compound, space group, case, functional, remark, result, observed
Re2SSe3, P-3m1, -, PBE+D3(BJ), -, volume 18.4 Å³ per atom, -
hafnium zirconium selenide (HfZr3Se8), R-3m, -, r2SCAN, -, density of states within about 0.4 eV of the Fermi level 0.295 states/eV per atom, -
WC-type WN, -, -, PBE, without LO-TO splitting, highest zone-center phonon 454 cm⁻¹, -
CsCl-type CaTl, Pm-3m, -, PBEsol, -, formation energy -0.51 eV per atom, "formation enthalpy -39 kcal/mol (CsCl type, 298 K)"
Ru-Ni-Cu compound RuNiCu2, Pmm2, -, PBE, -, density 9.694 g/cm³; mean distance to the nearest neighbour 2.542 Å; lattice constant a 2.552 Å; lattice constant b 3.674 Å; lattice constant c 5.240 Å; mean distance from the Ru site to its 12 nearest neighbours 2.592 Å, -
lithium palladium oxide (Li2PdO2), Immm, "biaxial ε_∥ = +3%, (100) plane", PBE, -, calculated band gap 1.09 eV, -
palladium germanide (Pd2Ge), Pnma, -, SCAN, doubtful: it includes the strain energy of another functional's geometry, formation energy -0.57 eV per atom, -
T′-Nd2CuO4, I4/mmm, -3% biaxial strain in the (001) plane, MACE-MPA-0 (machine-learned potential), -, volume 13.4 Å³ per atom, "unstrained Nd2CuO4 (I4/mmm): volume 13.57 Å³/atom (293 K, diffraction)"